Crystal, Symmetry, Case, Functional, Remark, Result, measured
CsSrBi, P4/nmm, at 3 GPa, DFT-HSE06, -, computed energy band gap 1.72 eV, -
TiSn₃S₆Se₂, "C2, no. 5", at 1.5 GPa, DFT-r2SCAN, -, first-shell S bond distance (max.) 2.604 Å; volume change -3.229 %, -
Nb₂PtPd₃ intermetallic, "Pmm2, no. 25", +0.75% (100) biaxial strain, DFT-PBEsol, -, density of electronic states g(E) within roughly 0.2 eV on either side of the Fermi level 0.605 states/eV per atom; strain-induced change in total energy 2.083 meV per atom; half-trace of the in-plane stress tensor (compression negative) 3.051 GPa, -
AuZn2Pb, P4/mmm, -, PET-OMAD-S (machine-learned potential), -, elastic tensor component C44 5.46 GPa; isotropic Poisson ratio (VRH) 0.436; polycrystalline longitudinal elastic wave velocity vl 2.678 km s⁻¹; vt (polycrystal) 0.901 km s⁻¹; θD from elastic constants 114.1 K, -
MnZn13, C2/m, -, vdW-DF-cx, -, magnetic moment per atom 0.08 μB per atom, -
strontium iron niobate (Sr₂FeNbO₆), "Fm3̄m, no. 225", -, DFT-PBEsol, -, density of electronic states g(E) within roughly 0.2 eV on either side of the Fermi level 0.319 states/eV per atom; spin polarization P close to the Fermi level 6.47 %; maximum site-projected spin moment 3.501 μ_B, -
nickel zinc oxide Ni₃ZnO₇, "R3̄, no. 148", +2% (0001) biaxial strain, PET-MAD-S 1.6 (machine-learned potential), -, strain-induced change in total energy 8.743 meV per atom; half-trace of the in-plane stress tensor (compression negative) 6.883 GPa, -
TaMo₃Se₆Te₂, "Cm, no. 8", -2% strain applied along the [100] axis, PBEsol+DMFT, -, largest persistent d-electron local moment in the paramagnet 0.208 μ_B; maximum short-time (τ = 0) d-shell moment 1.778 μ_B; mass enhancement m*/m 1.077, -
VMo₂SiN₂, "P4mm, no. 99", -, BEEF-vdW, -, volume per atom 11.5 Å^3/atom, -
magnesium cadmium mercury telluride Mg₂CdHgTe₄, "I4̄, no. 82", +1.5% (001) biaxial strain, DFT-PBEsol, -, harmonic average of the effective mass of holes over crystal directions 0.246 m0; strain-induced change in total energy 1.605 meV per atom; half-trace of the in-plane stress tensor (compression negative) 0.518 GPa, -
titanium zinc nitride Ti₂ZnN, "Cmcm, no. 63", -, DFT-PBEsol, -, formation energy per atom -1.20 eV/atom, -
cesium rubidium palladium selenide CsRbPdSe₂, "C2/m, no. 12", "C2/m ordered phase, 43% dissimilar pairs", r2SCAN+SOC, doubtful: it includes the strain energy of another functional's geometry, formation energy per atom -1.05 eV/atom, -
Zr2CoZn, P4/mmm, on the lattice of Ti2CoZn, DFT-r2SCAN, -, average nearest-neighbor distance 2.610 Å; average of the 14 shortest interatomic distances from the Zr site 2.806 Å, -
Ir₂Cu₂Al₃ intermetallic, "I4mm, no. 107", -, PET-OMat-S (machine-learned potential), without LO-TO splitting, highest optical phonon frequency at Γ 360 cm^-1, -
Tl₂SnSeTe, "P2₁/m, no. 11", fixed K₂SnSeTe cell, DFT-r2SCAN, -, average nearest-neighbor distance 2.927 Å; average distance from the Tl site to its first coordination shell 3.489 Å, -
Sn₃Mo₂SSe₉, "P3m1, no. 156", -, DFT (LDA), -, density of electronic states g(E) within roughly 0.4 eV on either side of the Fermi level 0.392 states/eV per atom, -
Ni3Au2CuSn2, Pm, +1.2% uniaxial strain along [100], DFT-r2SCAN, -, first-shell Cu bond distance (max.) 2.978 Å; ⟨ε⊥⟩ -0.472 %, -
SiGe4, R-3m, +1% biaxial strain in the (11-20) plane, MACE-MPA-0 (machine-learned potential), -, volume per atom 23.0 Å^3/atom, -
Mo₇RhNi₂ intermetallic, "P3m1, no. 156", -, optB88-vdW, -, density of electronic states g(E) within roughly 0.2 eV on either side of the Fermi level 1.024 states/eV per atom, -
lithium tetrathioantimonate (Li₃SbS₄), "I4/mmm, no. 139", at 4.5 GPa, DFT-r2SCAN, "doubtful: the average over energy may be far from the value at the Fermi level itself, and can even change the other way", density of electronic states g(E) within roughly 0.2 eV on either side of the Fermi level 0.431 states/eV per atom, -
SrCuS2, P4/mmm, -, DFT-PBEsol, -, lowest optical-branch frequency at the BZ center (negative for an imaginary mode) 66.51 cm^-1, -
Au₄Pb intermetallic, "I4/mmm, no. 139", -, DFT-HSE06, -, density of electronic states g(E) within roughly 0.2 eV on either side of the Fermi level 0.276 states/eV per atom, -
Y₂Pt₂In intermetallic, "P4/mbm, no. 127", -, SevenNet-l3i5 (machine-learned potential), -, elastic tensor component C44 33.55 GPa; isotropic Poisson ratio (VRH) 0.372; polycrystalline longitudinal elastic wave velocity vl 3.599 km s⁻¹; vt (polycrystal) 1.627 km s⁻¹; θD from elastic constants 193.4 K, -
W₂Mo₂SSe₇, "P3m1, no. 156", +0.5% (0001) biaxial strain, r2SCAN+rVV10, -, electron effective mass m* 0.66 m0, -
Mg2LaSmCu4, P-6m2, +0.5% uniaxial strain along [0001], DFT-PBEsol, -, spin polarization P close to the Fermi level 65.26 %; maximum site-projected spin moment 5.510 μ_B; strain-induced change in total energy 0.026 meV per atom; longitudinal stress in uniaxial tension (+) or compression (−) 0.110 GPa, -
Ga₂InPAs₂, "P3m1, no. 156", +3% (0001) biaxial strain, DFT-HSE06, -, computed min. direct gap 0.784 eV; strain-induced change in total energy 20.40 meV per atom; half-trace of the in-plane stress tensor (compression negative) 4.028 GPa, -
W₂MoCo₃ intermetallic, "Pmm2, no. 25", at 1.5 GPa, DFT (LDA), -, computed energy band gap 0.00 eV, -
Ti₄Ru₅Al intermetallic, "P4/mmm, no. 123", +2.4% strain applied along the [100] axis, vdW-DF-cx, -, computed energy band gap 0.00 eV, -
UPd5Al2, I4/mmm, +1.5% biaxial strain in the (110) plane, DFT-PBEsol, -, a 4.125 Å; unit-cell parameter c 14.90 Å; calculated density 10.80 g/cm³; average nearest-neighbor distance 2.654 Å; distance from palladium to the closest atom in its first coordination shell 2.581 Å; first-shell Pd bond distance (max.) 3.206 Å, -
tetragonal Ca₃Mn₂O₇, -, -, CHGNet 0.3.0 (machine-learned potential), not the ground state, volume per atom 11.6 Å^3/atom, Ca3Mn2O7 (Cmcm): volume 11.21 Å³/atom (diffraction)
magnesium mercury zinc telluride MgHg₂ZnTe₄, "P4̄m2, no. 115", -, DFT-PBEsol, -, compression modulus 42 GPa, -
TaWCo₆ intermetallic, "Pmm2, no. 25", -1% (001) biaxial strain, DFT-PBEsol, -, density of electronic states g(E) within roughly 0.2 eV on either side of the Fermi level 0.944 states/eV per atom; spin polarization P close to the Fermi level -2.07 %; maximum site-projected spin moment 0.595 μ_B; strain-induced change in total energy 3.657 meV per atom; half-trace of the in-plane stress tensor (compression negative) -5.047 GPa, -